Calculated properties

body-centered cubic V, substitutional lutetium (Lu(V)), 1 out of 32 by r²SCAN -> ΔE_sub 2.11 eV
Ba2Sc2O5 in No. 55, cesium on the barium site (CsBa), 1 out of 8 by r2SCAN+rVV10 -> ΔE_sub 4.84 eV
WRu2Ir in Cmcm by SCAN+rVV10 -> density of states within about 0.4 eV of the Fermi energy 0.613 states/eV per atom
CsKMoOF5 in No. 44 by HSE06 (remark: doubtful: the cell and its end members may not have kept one structure) -> energy of mixing ΔE_mix (reference states: Cs2MoOF5 and K2MoOF5, both in space group I4mm) 8.117 meV atom⁻¹
G-phase MnAl12, tin on the aluminum site (SnAl), 1 out of 24 by optPBE-vdW (remark: doubtful: it includes the strain energy of another functional's geometry) -> ΔE_sub 0.84 eV
Hf4TaSSe9 in No. 1, neutral antisite tantalum on the hafnium sublattice (TaHf) (site 3 of 4), 30-atom supercell, referenced to the pure elements by rVV10 -> formation enthalpy 1.74 eV
V2O5 in No. 43 by r²SCAN -> length of lattice vector a 10.15 Å, length of lattice vector b 19.98 Å, cell parameter along the c axis 5.524 Å
InNbO4 in No. 12 by MACE-MPA-0 (machine-learned potential) -> volume per atom 14.9 Å³/atom [expt.: InNbO4 (P2/c): volume = 11.96 Å³/atom (diffraction)]
(1 1 0) V4Ru3Co surface in No. 123, 6.3 Å thick film by r²SCAN (remark: doubtful) -> vacuum work function 4.67 eV
W3O8 in No. 13, niobium on the tungsten site (NbW) (site 1 of 2), 1 out of 12 by PBEsol -> density of states within about 0.4 eV of the Fermi energy 0.409 states/eV per atom
HfNAt, oxygen on the nitrogen site (ON) in a sheet, 1 out of 8 by PBEsol (remark: doubtful) -> vacuum work function 3.32 eV
(11-20) IrRh2Ni2Al5 surface in No. 160, 4.2 Å thick film by r²SCAN -> surface energy σ 1.98 J m⁻²
ZrMo2O8 in C2/c, Ta substituting for Zr, 1 in 4 by PBEsol (remark: doubtful: the moment doesn't fit the electron count, so bands are partly filled on this k-mesh) -> total spin magnetic moment of the cell 0.554 μB, maximum spin magnetic moment on a single atom 0.057 μB
TiNb3Co7Cu in No. 8, neutral missing cobalt atom (VCo) (next to 6 Co), 36-atom supercell, referenced to the pure elements by r2SCAN+rVV10 (remark: doubtful: the cells may be in different spin or electronic states, so their differences needn't come from the stated change) -> formation enthalpy -0.07 eV
(1 0 0) YNbSn surface in No. 129, 8.3 Å thick film by HISS -> computed energy gap 0.00 eV
MgGa2GeO6 in C2/c, (010) surface, 10.4 Å film by HSEsol -> VBM depth below vacuum 8.72 eV
Hf2Zr2S5Te3 in No. 6, 2D sheet, 1 monolayer by rev-vdW-DF2 (remark: doubtful) -> vacuum work function 5.23 eV
CaCoGa4 in No. 11, nickel on the cobalt site (NiCo), 1 out of 4 by PET-OMat-S (machine-learned potential) -> ΔE_sub -0.46 eV
Mg5Y3 in No. 65, neutral missing magnesium atom (VMg) (site 1 of 3), 32-atom host supercell by r²SCAN -> density of states within about 0.4 eV of the Fermi energy 0.829 states/eV per atom
orthorhombic perovskite LaVO3, cerium on the vanadium site (Ce(V)), 1 out of 8 by PBEsol (remark: not the ground state; doubtful) -> density of states within about 0.4 eV of the Fermi energy 0.511 states/eV per atom, spin polarization near the Fermi level 85.35 %, total spin magnetic moment of the cell 15 μB
(1 1 0) CaLaInGa surface in No. 216, 8.0 Å thick film by HSE06 (remark: doubtful: the cell's symmetry or starting geometry may have kept it from a lower structure) -> vacuum work function 3.46 eV
(0 1 0) MgCdS2 surface in No. 59, 7.9 Å thick film by WC -> electron affinity 4.18 eV
Ca2Mg9La in No. 12, copper on the magnesium site (CuMg) (site 3 of 3), 1 out of 27 by SOGGA11 -> density of states within about 0.4 eV of the Fermi energy 0.672 states/eV per atom
(1 1 0) V2Mo surface in No. 139, 12.8 Å thick film by WC -> density of states within about 0.2 eV of the Fermi energy 1.191 states/eV per atom